Calculated properties

## monoclinic lanthanum yttriate (#13)
HSE06 results
calculated band gap: 5.42 eV

## rhombohedral lithium metatantalate (#167)
HSE06 results
calculated band gap: 4.76 eV
observed: LiTaO3 (R3c): band gap 4.7 eV

## orthorhombic MgCd₃Te₄ (#25)
DD-RSH-CAM results
calculated band gap: 2.05 eV

## hexagonal CaPtS₃ (#194)
vdW-DF-C09 results
calculated band gap: 0.16 eV

## tetragonal ZnLa₅S₈ (#82)
BLYP results
calculated band gap: 0.00 eV

## triclinic C₂₂H₁₂N₂O₂S (#2), at 4 GPa
HSE06+D3(BJ) results
calculated band gap: 1.22 eV

## tetragonal LiZrIrSn (#129)
HSE06 results
calculated band gap: 0.00 eV

## NaCa3Ta4N8 (R-3m), -1.5% uniaxial strain along [11-20]
PBEsol results
calculated band gap: 0.00 eV

## hexagonal InAl₁₁O₁₇ (#194)
r2SCAN results
calculated band gap: 4.05 eV

## orthorhombic Mn₃Pt₄Ni₄ (#71)
N12 results
remark: not the ground state
calculated band gap: 0.00 eV

## rhombohedral H₆SeSBr₂ (#160)
r2SCAN results
calculated band gap: 4.84 eV

## tetragonal BeK₂F₄ (#121)
r2SCAN results
calculated band gap: 7.35 eV

## trigonal HfNbCGe (#164)
r2SCAN results
calculated band gap: 0.00 eV

## orthorhombic Tb₃ZrAs₄ (#65)
HSE06 results
calculated band gap: 0.00 eV

## 3R-tantalum(IV) selenide (#160), at 6 GPa
rev-vdW-DF2 results
calculated band gap: 0.00 eV
observed: TaSe2 (R3m) at ambient pressure: band gap 0 eV (a metal, no gap)

## BaCo6As2 (P4/mmm)
LDA results
calculated band gap: 0.00 eV

## Au4In3Sn3Sb2 (R3m)
HSE03 results
calculated band gap: 0.00 eV

## monoclinic Zr₂Ta₂NbCo (#12)
HSE06 results
calculated band gap: 0.00 eV

## monoclinic C₁₂H₆N₂O₂S (#14), at 6 GPa
PBE0 results
calculated band gap: 3.13 eV

## monoclinic Pt₂Cu₃Au₃ (#6), Pm chemical order, 43% hetero-pairs
LDA results
calculated band gap: 0.00 eV

## monoclinic Mn₄CuAgGa₂ (#6), constrained to the V₄CuAgGa₂ lattice
vdW-DF2 results
calculated band gap: 0.00 eV

## orthorhombic Ag₃BiO₄ (#38)
HSE06 results
calculated band gap: 0.00 eV

## orthorhombic V₆Cr₂Mo₃In (#71), at 12 GPa
SCAN+rVV10 results
calculated band gap: 0.00 eV

## orthorhombic Si₂H₆Cl₅SeTa (#36)
r2SCAN+D3(BJ)+SOC results
calculated band gap: 2.84 eV

## triclinic Co₈P₈Te₅Se₃ (#1), -3% biaxial strain parallel to (001)
r2SCAN results
calculated band gap: 0.59 eV

## β-MoGe2 (I4/mmm)
PBEsol results
calculated band gap: 0.00 eV
observed: MoGe2 (phase not stated): band gap 0 eV (metallic, no gap)

## CSe2 (P42/mnm), at 1 GPa
r2SCAN0 results
calculated band gap: 3.66 eV

## tetragonal AgPbSBr (#129)
r2SCAN+rVV10 results
calculated band gap: 0.00 eV

## triclinic CsRbSb₂O₅ (#1), constrained to the CsRbBi₂O₅ lattice
HSE06 results
calculated band gap: 4.11 eV

## tetragonal KAlTe₂ (#140)
r2SCAN results
calculated band gap: 2.15 eV

## tetragonal TiIr₂Ni (#119), constrained to the TiCo₂Ni lattice
PBEsol results
calculated band gap: 0.00 eV

## trigonal InGaAl₂N₄ (#156)
evGW0@r2SCAN results
calculated band gap: 2.52 eV